First-principles data

We ran r2SCAN meta-GGA on B2 Cs3 O6 Sc1 (P21/c) and found that its mass density is 4.00 g cm⁻³ and its crystal binding energy relative to isolated atoms is 5.59 eV/atom. When the (211) surface of Cs3In5Cl12 (Im-3m) is calculated with r2SCAN+rVV10, the E_surf is 0.08 J m⁻². We ran r2SCAN+U on Cs1 O5 V2 (P21/c) and found that its bulk modulus is 28 GPa. When O8 Sn1 Ti3 (Immm) is calculated with B3LYP, of the electrons alone, at long wavelengths, the birefringence is 0.251 and the refractive index n is 2.362. When Ba1 Mg1 O6 Te2 (Pnma) is calculated with DD-RSH-CAM with spin-orbit coupling, the calculated minimum direct energy gap less the fundamental gap with the dielectric-dependent range-separated hybrid DD-RSH-CAM is 0.04 eV. When Bi7 O24 Ti6 Y1 (P1) is calculated with Meep, on r2SCAN with the gap of HSE06, the efficiency of one zone of a flat lens at a wavelength of 633 nm is 51 %. When Cd1 Hg1 Mg2 S4 (Amm2) (temperature: 300) is calculated with Boltzmann equation in PET-MAD, on a structure that the potential relaxed and DFT didn't, the mean lattice thermal conductivity κL at 300 K (BTE, machine learning potential) is 3.93 W m-1 K-1, the largest principal value of the lattice thermal conductivity tensor at 300 K (machine learning interatomic potential, phonon BTE) is 4.88 W m-1 K-1, the MLIP-BTE phonon thermal conductivity at 300 K, minimised over all directions is 2.58 W m-1 K-1, the κL,max/κL,min at 300 K (MLIP, BTE) is 1.90, the κL,avg (300 K, isotopically pure, BTE, MLIP) is 4.02 W m-1 K-1 and the mode-averaged relative phonon linewidth ⟨Γ/ω⟩ (MLFF + BTE, 300 K) is 2.40 %. When Hf3 N1 Tl1 (Cmcm) is calculated with r2SCAN meta-GGA, the magnetization M is 0.00 Bohr magnetons per atom. We ran r2SCAN+rVV10 on Bi2 La1 (Cmce) and found that its bulk modulus is 54 GPa. When sodium hydride (P63/mmc) is calculated with r2SCAN meta-GGA, the atomic volume is 13.9 Å^3/atom. When NaH (Fm-3m) is measured, the volume is 14.53 Å³/atom (diffraction). When In4 Sb1 Te3 (Pm-3m) is calculated with r2SCAN, for the best-conducting or the mean polarisation (remark: above a zero of ε1 at 1.37 eV that is too damped to count), the Epl of the lowest plasmon mode (best-conducting or average polarization) is 14.16 eV. When Hf1 O5 Sc2 (Cmcm) is calculated with HSE06 hybrid DFT, the calculated direct gap Eg^dir is 6.69 eV and the calculated band-gap energy (incl. SOC) is 6.58 eV. When calcium silicon nitride (I-42d) is calculated with r2SCAN meta-GGA, the modulus of elasticity in shear is 84 GPa and the Young's modulus (Y) is 212 GPa. We ran Ziman's formula (on r2SCAN's electron-phonon coupling, with PBEsol's spin-orbit correction) on C1 N1 Ta1 W1 (Pmm2) (spin-orbit: if heavy) and found that its phonon-limited temperature coefficient of resistivity α (300 K) is 0.487 % per K. When B7 Be1 Mg4 (P-6m2) is calculated with r2SCAN meta-GGA, the magnetization M is 0.00 Bohr magnetons per atom. We ran r2SCAN meta-GGA on SiB8O8F12 (P1) and found that its static k value is 2.9. We ran r2SCAN meta-GGA on P4 Si3 (C2/m) and found that its formation energy from the elements is -0.12 eV/atom. We ran r2SCAN meta-GGA on N2 S2 Sc1 Zr2 (R-3m) (spin-orbit: if heavy) and found that its logarithmic moment ω_log of the Eliashberg spectral function at the r2SCAN level, after any spin-orbit correction is 27.9 meV and its λ⟨ω²⟩ (r2SCAN, with any SOC correction) is 441 meV². When Bi2 Sr1 Te4 (R-3m) is calculated with HSE06+D3, the calculated bandgap energy is 1.24 eV. We ran r2SCAN+rVV10 on a (10-10)-oriented Al2 As1 Ge1 K1 surface (P63mc) and found that its ionization energy is 3.29 eV. We ran r2SCAN meta-GGA on potassium orthostannate (P-1) and found that its atomic volume is 20.0 Å^3/atom. Experiment gives K4SnO4 (P-1) a volume of 19.83 Å³/atom (diffraction). When the (101) surface of ZrWCo (Imma) is calculated with r2SCAN meta-GGA, the E_surf is 2.49 J m⁻². We ran r2SCAN+rVV10 on NaHf4S7 (R3m) and found that its modulus of elasticity in shear is 26 GPa and its Young's modulus (Y) is 66 GPa. We ran r2SCAN meta-GGA on the (111) surface of ScAuSi (F-43m) (remark: may be polar) and found that its E_surf is 1.03 J m⁻².